Crystal, Space group, Case, Theory, Remark, Result, experiment
perovskite BaZrS3, Pnma, -, PET-OMAD-S (machine-learned potential), -, volume 24.4 Å³ per atom, -
L12 TiPd3, #221, "substitutional Hf impurity at the Ti site (HfTi), 1 in 8", vdW-DF-cx, -, mean density of states in a window of roughly ±0.4 eV centred on E_F 0.353 states/eV per atom, -
LiF, -, "(110) slab, 12.9 Å film", DFT (PBE), -, calculated E_g (direct) 6.105 eV, bulk LiF (Fm-3m): band gap 14.2 eV
HfTi2N3, #164, -, DFT (PBE), -, unit-cell parameter a 3.094 angstrom; c-axis length 7.493 angstrom; D_calc 8.456 g/cm³; average nearest-neighbor distance 2.166 angstrom; shortest interatomic contact 2.138 angstrom, -
Ga2Al2SiO8, #12, "(001) slab, 7.5 Å film", DFT (PBEsol), -, ionisation energy 6.63 eV, -
Al3PAsSb, #156, "(11-20) slab, 6.2 Å film", DFT-LDA, -, ionisation energy 5.23 eV, -
CsNiCl3-type CsCdBr3, -, "(10-10) slab, 19.8 Å film", PBE0@PBE, -, calculated E_g (direct) 4.879 eV, bulk CsCdBr3 (P63/mmc): optical gap 4.1 eV (experimental value quoted from earlier work)
WTaTe4, P-6m2, -, r2SCAN+rVV10, -, mean density of states in a window of roughly ±0.4 eV centred on E_F 0.410 states/eV per atom, -
Mg4CdCuO6, #10, -, DFT (PBE), -, highest spin magnetic moment among all atomic sites 0.600 μB, -
CsReN2F2, #15, -, DFT (PBEsol), doubtful, mean electronic dielectric constant ε_∞ 5.878, -
SnPtSe4, C2/m, "sheet, 2 layers", PBE+D3(BJ), -, ionisation energy 5.33 eV, -
In2AlSb3, P3m1, "Ga substituting for Al, 1 in 4", DFT-LDA, doubtful: it includes the strain energy of another functional's geometry, substitution energy 0.15 eV, -
B2NP, #156, -, DFT (PBE), -, bulk modulus B 214 GPa, -
Ga3AlAsP2Sb, Pmm2, -, GFN1-xTB (tight binding), -, bulk modulus B 64 GPa, -
ordered WS1.5Se0.5, #156, "substitutional vanadium impurity at the W site (site 2 of 4), 8.33% V", PBE+D3(BJ), -, unit-cell parameter a 3.186 angstrom; c-axis length 24.36 angstrom; avg. dopant–NN distance (6 neighbors) 2.408 angstrom; ΔV_atom/V_atom -0.752 %, -
Mg2ZnO3, #164, "neutral H in an interstitial position (H(i)), under +3% of biaxial strain in the (0001) plane ({111} on the underlying cubic axes), 24-atom cell", DFT (PBEsol), -, calculated maximum gap around the Fermi energy 2.434 eV; calculated ε(lowest unoccupied) − ε(highest occupied) 0.000 eV, -
Mo4Re, #12, "(100) slab, 6.4 Å film", optB88-vdW, -, mean density of states in a window of roughly ±0.2 eV centred on E_F 1.217 states/eV per atom, -
Cs2PdI6, #139, "(100) slab, 17.7 Å film", DFT-LDA, doubtful: it includes the strain energy of another functional's geometry, specific surface energy 0.18 J m-2, -
Ti2CN, #59, "(010) slab, 4.2 Å film", DFT (PBEsol), -, work function 3.18 eV, -
ordered Mg0.6Zn0.4O, #12, -, r2SCAN meta-GGA, -, enthalpy of formation -2.40 eV/atom, -
NiAs-type BiNi, P63/mmc, "(10-10) surface, 10.7 Å film", DFT (PBEsol), -, mean density of states in a window of roughly ±0.2 eV centred on E_F 0.687 states/eV per atom, -
HP3-SiS2, -, -, DFT (PBEsol), -, volume 21.7 Å³ per atom, volume 21.34 Å³/atom (diffraction)
B6C3SeS2, -, nanosheet, DFT (PBE), -, calculated maximum gap around the Fermi energy 1.309 eV; calculated ε(lowest unoccupied) − ε(highest occupied) 1.309 eV, -
LiIr3, #44, "(100) slab, 8.0 Å film", optB88-vdW, doubtful: it includes the strain energy of another functional's geometry, specific surface energy 2.97 J m-2, -